DFT results

Experimentally, ZrN (Fm-3m) has a shear modulus of 160 GPa, a Young's modulus of 510 GPa (fcc), a Poisson's ratio of 0.25, a C11 of 471 GPa (295 K, neutron scattering) and a C12 of 88 GPa (rock salt). When cubic zirconium(III) nitride is calculated with SCAN, the isotropic shear modulus is 157 GPa, the isotropic Young's modulus is 393 GPa, the isotropic Poisson's ratio is 0.252, the elastic constant C11 is 558 GPa, the elastic constant C12 is 117 GPa and the elastic constant C13 is 117 GPa.

We ran G0W0@HSE06 on Cd1 Na2 S4 Sn1 (space group C2) (geometry: r2SCAN-rVV10) and found that its calculated least direct gap is 3.82 eV.

As measured, HgIn2Te4 (I-42m) has a band gap of 0.9 eV (defect stannite, single crystal, 300 K, direct, E perpendicular to c, electroreflectance). When defect stannite HgIn₂Te₄ is calculated with r2SCANh, the calculated band gap is 1.3 eV.

We ran revPBE on vacancy-ordered double perovskite rubidium hexabromostannate(IV) (space group Fm-3m) and found that its calculated band gap is 1.6 eV.